First-principles data

Within DFT-r2SCAN, TcGa₇Si₈O₂₈ [P2] is found to have a V/N of 10 Å³ per atom. Co₃GeAs₂ [Pnma] was studied in DFT-r2SCAN, where its V/N equals 13 Å³ per atom. Within r2SCAN+rVV10, Zn₄MgTe₅ [I4̄] is found to have a V/N of 29 Å³ per atom. CuFeO(PO4) [Pnma] was studied in r2SCAN+U, where its V/N equals 11 Å³ per atom. In experiments on it, the volume is 10.77 Å³/atom (diffraction).